{"compound": "CaLa2SnO6", "space_group": "P21/c", "method": "DD-r2SCANH with spin-orbit coupling", "calculated bandgap [eV]": 6.94}
{"compound": "PbO", "space_group": "P4/nmm", "method": "HSE06", "calculated bandgap [eV]": 2.04, "experiment": "band gap 1.94 eV (an indirect gap, at 300 K, by optical absorption, on a single crystal)"}
{"compound": "K₂PtSe₂", "space_group": "Immm", "method": "HSE06", "calculated bandgap [eV]": 1.98}
{"compound": "K₂SO₃", "space_group": "P3̄m1", "method": "HSE06", "calculated bandgap [eV]": 6.38}
{"compound": "TlPd₂S₃", "space_group": "P3̄m1", "method": "DD-r2SCANH with spin-orbit coupling", "calculated bandgap [eV]": 0.93}
{"compound": "Cs₂CeBr₆", "space_group": "Fm3̄m", "method": "HSE06", "calculated bandgap [eV]": 2.61}
{"compound": "AgLuTe₂", "space_group": "R3̄m", "method": "r2SCAN", "calculated bandgap [eV]": 1.09}
{"compound": "K₃Ag₃As₂", "space_group": "R3̄m", "method": "HSE06", "calculated bandgap [eV]": 1.64}